Simulation summary

cubic Ba2Sb (barium antimonide) (space group Fm-3m, #225) | DFT (LDA) | lowest optical phonon at the zone centre (negative if imaginary) 79.01 cm⁻¹
cubic intermetallic W2MoRu (space group Fm-3m, #225), at the lattice parameters of Nb2MoRu | vdW-DF-C09 | density of states within about 0.2 eV of the Fermi level 1.212 states/eV per atom | mean Fermi velocity 3.581 10⁵ m/s
orthorhombic ordered Mg1.5Zn0.5OS (space group Pmm2, #25) | DFT (LDA) | mean electronic relative permittivity 5.529 | long-wavelength refractive index (mean over directions) 2.351
trigonal intermetallic Co3Ag2Ru3 (space group P3m1, #156) | r2SCAN+rVV10 (remark: not the ground state) | energy of formation 0.29 eV/atom
AlCV2 MAX phase | DFT (LDA) | volume 11.5 Å³/atom
Ti3Pt2Si (space group P4/mmm) | optB88-vdW | volume 15.2 Å³/atom
trigonal C4HfMoSi2 (space group P3m1, #156), (0001) in-plane biaxial strain of -1% | HSE03 | energy relative to the unstrained cell 3.343 meV/atom | mean in-plane stress, positive in tension -4.385 GPa
Nb2CSb MAX phase (space group P63/mmc) | DFT-PBEsol (remark: without LO-TO splitting) | top optical phonon 617 cm-1
orthorhombic ordered BaLaAs0.5P0.5 (space group Imma, #74) | DFT-PBEsol | lowest optical phonon at the zone centre (negative if imaginary) -69.89 cm⁻¹
monoclinic ordered PtTe0.5S0.5Se (space group C2/m, #12) | DFT-r2SCAN | density of states within about 0.4 eV of the Fermi level 0.236 states/eV per atom
Mg2SiO4 (space group Fd-3m), +3% uniaxial strain along [111] | DFT-r2SCAN | lowest optical phonon at the zone centre (negative if imaginary) 204.7 cm⁻¹ | mean lattice thermal conductivity at 300 K 27.66 W/(m K) | lattice thermal conductivity across the c axis at 300 K 28.13 W/(m K) | lattice thermal conductivity along the c axis at 300 K 26.73 W/(m K) | mean lattice thermal conductivity at 300 K with a single isotope of each element 28.45 W/(m K); vs experiment: unstrained Mg2SiO4 (forsterite, Pnma): thermal conductivity 3.3 W/(m K) (ceramic), thermal conductivity 5.12 W/(m K) (average over directions), thermal conductivity 5.03 W/(m K) (293 K)
cubic NaAg3ZrSe4 (sodium silver zirconium selenide) (space group P-43m, #215) | DFT-r2SCAN | static permittivity 6.9
cubic intermetallic LiSrZrAu (space group F-43m, #216) | SCAN+rVV10 | energy of formation -0.10 eV/atom
tetragonal SnP (tin phosphide) (space group I4mm, #107) | DFT-PBEsol | computed band gap 0.00 eV
orthorhombic intermetallic FeCo (space group Amm2, #38) | DFT-r2SCAN (remark: doubtful: it relaxed to a cell whose proportions differ from the given one's by over 8%) | volume 11.5 Å³/atom; vs experiment: FeCo (Pm-3m): volume 11.66 Å³/atom (diffraction)
Rb2LiInF6 (space group Fm-3m) | DFT (LDA) | mean electronic relative permittivity 2.320 | long-wavelength refractive index (mean over directions) 1.523 | birefringence (extraordinary less ordinary index) 0.000